DFT results

## SiGe (Pmma), +3% biaxial strain in the (010) plane
r2SCAN meta-GGA results
remark: doubtful: so small a gap may close between the k-points
computed band gap: 0.10 eV
measured: Si0.5Ge0.5 (alloy, amorphous): optical gap = 1.43 eV (film, hydrogenated a-Si,Ge:H, about 50 at.% Ge, magnetron sputtered, Tauc plot)

## MgSnO2 (P21/m), +2.4% shear strain between [001] and [010]
HSE06@PBE results
computed band gap: 2.57 eV

## CuGeO2 (P4/nmm), at 5 GPa
DFT-LDA results
computed band gap: 0.00 eV

## WZ InP
DFT (PBEsol) results
crystal density: 4.782 g/cm³
mean nearest-neighbour distance: 2.541 angstrom
unit cell dimension a: 4.146 angstrom
length of lattice vector c: 6.804 angstrom
mean distance between the phosphorus site and the 4 closest atoms: 2.543 angstrom
measured: InP (P63mc): a = 4.142, c = 6.801 Å (nanostructure, X-ray diffraction); InP (zincblende, F-43m): density = 4.78 g/cm³

## BaCaHf2O6 (I-42m), at 4.5 GPa
SevenNet-0+D3(BJ) (machine-learned potential) results
volume per atom: 13.3 Å³/atom

## K3PS4 (I-42m)
DFT (PBE) results
volume per atom: 34.4 Å³/atom
measured: K3PS4 (Pnma): volume = 26.93 Å³/atom (diffraction)

## SnGe (Pmma)
SevenNet-l3i5 (machine-learned potential) results
Hill shear modulus: 14.28 GPa
modulus of elasticity (Hill average): 39.31 GPa
isotropic Poisson ratio (VRH): 0.376
calculated Vickers hardness (empirical relation): 2.157 GPa
longitudinal sound velocity vl (polycrystalline): 3.636 km s⁻¹
vt (polycrystal): 1.621 km s⁻¹

## Mo2S3Se (P3m1), +0.5% uniaxial strain along [1-100]
MACE-MPA-0+D3(BJ) (machine-learned potential) results
elastic strain energy: 0.355 meV/atom
uniaxial stress (tension positive): 1.247 GPa

## Mg3Zn5Te8 (Pmm2), Pmm2 order with 58% unlike pairs
r2SCAN meta-GGA results
formation enthalpy: -0.74 eV atom⁻¹

## Li4InVO6 (Cm)
GW (G₀W₀@PBE) results
computed band gap: 5.11 eV

## CaTaNb2O6 (Amm2)
DFT (PBE) results
D(E) averaged from about 0.2 eV below to about 0.2 eV above EF: 0.286 states/eV per atom

## Ba3Ti2SnO9 (Cmmm), -1.2% uniaxial strain along [100]
DFT (PBE) results
remark: doubtful
CBM effective mass: 1.55 m_0

## fcc Sb (Fm-3m)
vdW-DF-C09 results
volume per atom: 27.1 Å³/atom
measured: volume = 24.49 Å³/atom (diffraction)

## MgI2 (R-3m), +3% biaxial strain in the (0001) plane
PBEsol+D3(BJ) results
computed lowest direct bandgap: 3.353 eV

## Li3BiS3 (R3c)
HSE03 results
computed band gap: 3.23 eV

## La2PbS4 (I-42d), -2.4% biaxial strain in the (110) plane
PET-OMAD-S (machine-learned potential) results
elastic strain energy: 8.024 meV/atom
half-trace of the in-plane stress tensor (compression negative): -2.244 GPa